DFT results

At the r²SCAN+rVV10 level, the CsPd₂P₂ (001) surface (I4/mmm) shows a work function φ of 0.90 eV. According to r²SCAN+rVV10, Cu₄Br₃Cl (P4̄3m) has a net magnetic moment μ of 0.00 Bohr magnetons per atom. At the DFT (r2SCAN) level, Mg2Ir5GeB2 (P4/mbm) shows a net magnetic moment μ of 0.00 Bohr magnetons per atom. According to HSE (25% exact exchange, 33% in cubic BN) defect energies in mass action, BP, doped with 10^19 cm⁻³ Be, grown at 1100 °C with anion share 0.35 (remark: in holes, at the solubility limit) has a log10 doping limit (cm⁻³) of 18.72. At the PBEsol level, InAs: InAs with 4 As added, in charge state +1, structure e4f3e6 shows an energy relative to the starting structure of 0.02 eV. At the DFT (r2SCAN) level, Li₃Ba₄AgP₂ (R3m) shows a formation enthalpy of -0.68 eV per atom. At the hybrid DFT (HSE06) level, Ba₂YAlPo₅ (Cmc2₁) shows a calculated band-gap energy of 1.14 eV. According to HSE (33% exact exchange) defect energies in mass action, 10^20 cm⁻³ Be-doped GaAs from growth at 900 °C and anion share 0.65 has a log10 p (cm^-3) of 20.00 and a supersaturation Δμ of -0.00591 eV. According to DFT-PBEsol, La3Rh4Ge4 (I4/mmm) has a crystal density of 8.53 g/cm^3 and a N(E_F) of 0.61 per eV per atom. Measurements on La3Rh4Ge4 (U3Ni4Si4 type, Immm) find a density of 8.32 g/cm³. According to DFT (r2SCAN), Ni₂ZnGe₂ (P3̄m1) has a net magnetic moment μ of 0.00 Bohr magnetons per atom. According to DFT-PBE, interstitial H (Hᵢ) in NiCuAl₂ (Fm3̄m) has an interstitial hydrogen binding energy of -1.03 eV, a relaxation volume Ω_rel of an interstitial hydrogen atom of 3.5 Å^3 and a change in the cell's net magnetic moment due to a single hydrogen interstitial of 0.00 Bohr magnetons. According to DFT (r2SCAN), the (010) surface of orthorhombic LaGaO3 (Pnma) has a specific surface energy of 1.31 J/m2. At the DFT (r2SCAN) level, Na₂ZrF₆ (sodium hexafluorozirconate(IV)) (P1̄) shows a mean atomic volume of 13.3 A^3/atom. Measurements on Na2ZrF6 (P21/c) find a volume of 13.34 Å³/atom (diffraction). According to hybrid DFT (HSE06), 12R-PbI2 (R-3m) has a calculated lowest direct bandgap of 2.94 eV. Experimentally, PbI2 (hexagonal, P-3m1) has a band gap of 2.32 eV (298 K). At the DFT-PBEsol level, a layer of AlSb on +0.9%-strained Ga₃InSb₄, starting with the cation plane shows a magnitude of the barrier strain of 1.81 %. According to DFT (r2SCAN), Ni₂RuZnGa₂ (P3̄m1) has a mean atomic volume of 12.4 A^3/atom. According to r²SCAN+rVV10, Na2SnSe2 (Pnma) has a crystal density of 3.98 g/cm^3, a decomposition energy ΔE_d (compound minus competing phases) of 38 meV atom⁻¹ and a cohesion energy of 3.16 eV per atom. At the r²SCAN+rVV10 level, Ca₃PCl₃ (Pm3̄m) shows a crystal density of 2.37 g/cm^3, a decomposition energy ΔE_d (compound minus competing phases) of -29 meV atom⁻¹ and a cohesion energy of 4.38 eV per atom. At the DFT (r2SCAN) level, the (010) surface of YTi2Si (Cmcm) shows a specific surface energy of 0.86 J/m2. At the DFT (r2SCAN) level, GdAl3(BO3)4 (C2) (remark: the magnetic order is undecided) shows a net magnetic moment μ of 0.35 Bohr magnetons per atom. At the DFT (r2SCAN) level, CaBe2Ge2-type LaPt₂Ge₂ shows a crystal density of 11.50 g/cm^3, a decomposition energy ΔE_d (compound minus competing phases) of 12 meV atom⁻¹, a cohesion energy of 5.64 eV per atom and a N(E_F) of 0.53 per eV per atom. At the DFT (r2SCAN) level, cubic PSN (Fm3̄m) shows a mean atomic volume of 13.4 A^3/atom. At the DFT-PBEsol level, ⅔ H + ⅓ SH on Si(111) at −2.3% strain (remark: counted from the hydrogen-terminated face) shows a surface stress change of 0.119 N/m. At the r²SCAN+rVV10 level, the Li₂PdSb (111) surface (F4̄3m) shows a specific surface energy of 0.75 J/m2.